Calculated properties

C₆HfNb₃Ta₂ [#8] by PET-MAD-S 1.6 (machine-learned potential) → Voigt–Reuss–Hill shear modulus 154.2 GPa, Hill-averaged Young's modulus 383.5 GPa, isotropic Poisson ratio (VRH) 0.244, polycrystalline P-wave velocity 6.478 km s⁻¹, transverse wave speed c_T in a polycrystalline solid 3.772 km s⁻¹, θ_D from the mean sound velocity 553.9 K
CaCdI₄ [#10] by PET-OMat-S+D3(BJ) (machine-learned potential) → wavenumber of the lowest-lying optical phonon at the Brillouin zone centre (negative if imaginary) 40.75 cm⁻¹
PtSi₄Ti₃ [#6] by PET-OMat-S (machine-learned potential) → incompressibility 139 GPa
Au₄Cd [#166] by PET-MAD-S 1.6 (machine-learned potential) → Voigt–Reuss–Hill shear modulus 14.29 GPa, Hill-averaged Young's modulus 41.08 GPa, elastic modulus C11 121.5 GPa, elastic modulus C12 97.20 GPa, elastic modulus C13 100.6 GPa, elastic modulus C33 148.8 GPa
CrF₇K₂Rb [#127] by DFT-r2SCAN → net magnetic moment μ 0.2 Bohr magnetons per atom
rutile O₂Ti [#136], +1.5% biaxial strain in the (001) plane, other dimensions held by DFT-r2SCAN → wavenumber of the lowest-lying optical phonon at the Brillouin zone centre (negative if imaginary) -95.69 cm⁻¹
MoS₈WZr₂ [#156], at 1 GPa by PBE+D3(BJ) (remark: doubtful) → DOS near E_F (about ±0.4 eV) 0.160 states/eV per atom
AlInO₄Zn [#74], -4.5% uniaxial strain along [010] by DFT-r2SCAN (remark: doubtful) → harmonic mean of the directional hole effective masses 1.791 mₑ
CrTeO6 [Pmn21] by DFT-PBE (remark: doubtful: it includes the strain energy of another functional's geometry) → formation energy -0.7 eV atom⁻¹
AgF₃Li₂ [#139] by DFT-PBEsol → harmonic mean of the directional hole effective masses 1.112 mₑ
1T-SnSe2 [P-3m1], +1% uniaxial strain along [1-100] by PBE+D3(BJ) → mean ε_trans -0.335 %
h-BN [#194], +2% biaxial strain in the (0001) plane by non-SCC DFTB+LJ (tight binding) → theoretical lowest direct band-gap energy E_dir 3.357 eV; vs measured: BN (hexagonal (h-BN), P63/mmc): smallest direct gap = 6.4 eV (film, 300 K, photocurrent spectroscopy)
Ag2Al2SeS3 [C2], +3% biaxial strain in the (001) plane by DFT-PBEsol → longest Ag–X distance (X = first-shell neighbor) 2.634 angstrom, ε_⊥ (normal to the (001) plane) -3.621 %
CdMnO₂ [#123], on the lattice of MgCdO2 by SCAN → theoretical E_g 0.0 eV
hcp Ir by PBE+SOC (remark: doubtful: it includes the strain energy of another functional's geometry) → total energy with respect to the face-centered cubic phase 71.92 meV atom⁻¹
NbO₆RbW [#74] by DFT-r2SCAN → average volume per atom 15 Å³/atom